Formula & Symmetry & Case & Functional & Remark & Result & lab value \\
\hline
stannite-type copper cadmium tin selenide & - & +3% uniaxial strain along [110], other dimensions held & r2SCAN & - & strain energy per atom 6.260 meV per atom; uniaxial stress (+ tensile, − compressive) 2.772 GPa & - \\
monoclinic FeCo3Ni & Cm & -2.25% biaxial strain in the (001) plane & PBEsol & - & density of states within about 0.2 eV of the Fermi energy 1.037 states/eV per atom; spin polarisation near the Fermi level -58.87 %; largest atomic spin magnetic moment 2.437 μB; mean in-plane normal stress in the tension-positive convention -8.708 GPa & - \\
antiperovskite Sc3BIn & Pm-3m & - & PBEsol & - & density of states within about 0.2 eV of the Fermi energy 0.965 states/eV per atom & - \\
hexagonal BeGa2P2S & P-6m2 & - & SevenNet-0 (machine-learned potential) & - & V/N 19.6 Å3/atom & - \\
AgCu2Sn & Fm-3m & +4.5% biaxial strain in the (111) plane & LDA & - & calculated band gap 0.00 eV & - \\
monoclinic GeTiO4 & P21/c & - & PBE & - & calculated minimum direct energy gap 1.468 eV & - \\
monoclinic SnPtTe4 & P2/m & -3% biaxial strain in the (010) plane, other dimensions held & rev-vdW-DF2 & - & calculated band gap 0.00 eV & - \\
W2Mo2Se5Te3 & P3m1 & +1.2% shear strain between [11-20] and [1-100] & PBE+D3(BJ) & doubtful: the gap is so narrow that the bands may be inverted & average electron effective mass 0.65 m_e & - \\
Ba2SnPbO6 & P4/mmm & P4/mmm order with 33% unlike pairs & r2SCAN & - & V/N 15.0 Å3/atom & - \\
orthorhombic TiMo3S4Se4 & Pmm2 & +1% biaxial strain in the (010) plane & r2SCAN+rVV10 & doubtful: the average over energy may be far from the value at the Fermi level itself, and can even change the other way & density of states within about 0.4 eV of the Fermi energy 0.290 states/eV per atom & - \\
tetragonal barium indium tantalate & P4/mmm & - & PBEsol & - & calculated band gap 0.85 eV & - \\
rhombohedral WMo6 & R-3 & - & EAM (force field) & - & V/N 15.7 Å3/atom & - \\
tetragonal Na6O2BrI & P4/mmm & - & LDA & - & average electron effective mass 0.27 m_e & - \\
monoclinic ordered In0.5Ga1.5O3 & Pc & - & PBEsol & - & Ga-site bond length averaged over the 6 nearest neighbours 2.021 Å & - \\
monoclinic WSnGe2O8 & P2/m & - & SevenNet-0 (machine-learned potential) & - & compression modulus 205 GPa & - \\
monoclinic ordered AlP0.875As0.125 & Cm & - & PBE & - & lowest optical phonon frequency at Γ (imaginary shown as negative) 94.25 cm-1; orientationally averaged electronic relative permittivity ε_r,∞ 8.304; zero-frequency electronic refractive index (directional average) 2.882 & - \\
orthorhombic HfWO5 & Pmn21 & +1% biaxial strain in the (010) plane & PBE & - & distance from Hf to its farthest first-shell neighbor 2.179 Å; out-of-plane strain normal to (010) -0.504 % & - \\
rhombohedral La2PbZrO6 & R-3 & - & PBEsol & - & lowest optical phonon frequency at Γ (imaginary shown as negative) 76.50 cm-1; orientationally averaged electronic relative permittivity ε_r,∞ 5.321; zero-frequency electronic refractive index (directional average) 2.307; n_e − n_o -0.117 & - \\
orthorhombic In2GaAs3 & Imm2 & +6.75% shear strain between [001] and [100] & PET-OMat-S (machine-learned potential) & - & lowest optical phonon frequency at Γ (imaginary shown as negative) 52.47 cm-1 & - \\
orthorhombic TbNi4Si & Cmmm & +1% biaxial strain in the (001) plane & PBE & - & a-axis lattice constant 5.127 Å; lattice parameter b 8.257 Å; c-axis length 3.930 Å; volumetric mass density 8.420 g cm⁻³; average nearest-neighbor distance 2.459 Å; shortest bond length from Si to its first coordination sphere 2.356 Å & TbNi4Si (Cmmm): a = 5.048, b = 8.205, c = 3.942 Å (1.5 K, neutron powder diffraction, on the paper's own axes) \\
monoclinic Sc3Y2Al3N8 & Cm & - & r2SCAN & - & orientationally averaged effective hole mass (harmonic average) 1.025 m_e & - \\
hexagonal ScBN2 & P-6m2 & on the lattice of AlBN2 & r2SCAN+rVV10 & - & density of states within about 0.2 eV of the Fermi energy 0.415 states/eV per atom; average v_F 2.492 10⁵ m/s & - \\
MgSb2TiS6 & R3 & - & r2SCAN & - & calculated band gap 0.88 eV & - \\
KLaHf2O6 & I-42m & - & LAK & doubtful & average electron effective mass 2.36 m_e & - \\
MgZn3O4 & Cm & - & HSE06@PBE & - & calculated band gap 3.00 eV & MgZn3O4 (alloy, P63mc): band gap 3.83 eV (film, optical absorption) \\
orthorhombic ordered Sn0.25Si0.75O2 & Pmm2 & -1% uniaxial strain along [001] & PBE & - & distance from Si to its farthest first-shell neighbor 1.960 Å; mean transverse strain ε_trans 0.364 % & - \\
B1 zirconium nitride & - & +1% uniaxial strain along [001] & PBE & - & total DOS at the Fermi energy 0.344 states/eV per atom; average v_F 9.954 10⁵ m/s; strain energy per atom 1.725 meV per atom; uniaxial stress (+ tensile, − compressive) 4.567 GPa & - \\
HfSSe & - & ultrathin sheet, +2% biaxial strain in its plane & LDA & - & calculated band gap 0.91 eV & - \\
Al2TeSe & R3m & - & PBE+D3(BJ) & - & V/N 27.4 Å3/atom & - \\
2H-AgGaO2 & P63/mmc & -1.2% biaxial strain in the (0001) plane & PET-MAD-S 1.6+D3(BJ) (machine-learned potential) & - & strain energy per atom 3.502 meV per atom; mean in-plane normal stress in the tension-positive convention -4.057 GPa & - \\
MgCdS2 & P3m1 & +4.5% uniaxial strain along [11-20], other dimensions held & HSE06@PBE & - & calculated minimum direct energy gap 2.648 eV & - \\
rhombohedral Al4PAs2Sb & R3m & -0.5% uniaxial strain along [0001] & r2SCAN & without LO-TO splitting & highest phonon wavenumber at q = 0 (without LO–TO splitting) 435 cm-1 & - \\